Computed values

crystal & symmetry & system & method & remark & result & lab value \\
\hline
NbW & Cmmm & (010) surface, 13.5 Å film & PET-MAD-S 1.6 (machine-learned potential) & - & surface energy 2.8 J/m² & - \\
Pb5S4Se & R-3m, rhombohedral & - & PBE & - & computed smallest direct gap 0.296 eV & - \\
A-type Y2O3 & P-3m1 & (11-20) surface, 7.3 Å film & PBE & - & electron affinity 1.6 eV & Y2O3 (Ia-3): electron affinity 1.84 eV \\
FeNi2 & Pmmm, orthorhombic & - & MACE-MPA-0 (machine-learned potential) & - & bulk modulus 190 GPa & - \\
HfWO4 & Cmmm, orthorhombic & - & MACE-MPA-0 (machine-learned potential) & doubtful: it relaxed to a cell whose proportions differ from the given one's by over 8% & lowest optical phonon at the zone centre (negative if imaginary) -186.0 cm⁻¹ & - \\
Al5GeH18 & C2, monoclinic & far pair & rSCAN & doubtful: it includes the strain energy of another functional's geometry & interaction energy of the pair (negative for attraction) -0.638 eV & - \\
MoSi7C8 & R3m, rhombohedral & Ga_{Si} (site 5 of 7), 3.57% Ga & GFN1-xTB (tight binding) & doubtful: the average over energy may be far from the value at the Fermi level itself, and can even change the other way & density of states within about 0.4 eV of the Fermi level 0.120 states/eV per atom & - \\
PtGe2 & Pnnm & - & PBEsol & - & volume 17 Å³ per atom & volume 17.39 Å³/atom (diffraction) \\
manganese thiophosphate & C2/m, monoclinic & - & MACE-MPA-0 (machine-learned potential) & not the ground state; doubtful: it includes the strain energy of another functional's geometry & formation energy -0.4 eV per atom & - \\
Ga3AsSb2 (100) surface & Imm2, orthorhombic & 8.4 Å film & HSE06 & - & computed smallest direct gap 1.518 eV & - \\
HgZnSeTe & P3m1, trigonal & - & PBEsol+D3(BJ) & doubtful: it includes the strain energy of another functional's geometry & formation energy -0.2 eV per atom & - \\
TiMoS2Te2 & P-6m2, hexagonal & P_{Te}, 1 in 8 & PBE+D3(BJ) & - & substitution energy 0.4 eV & - \\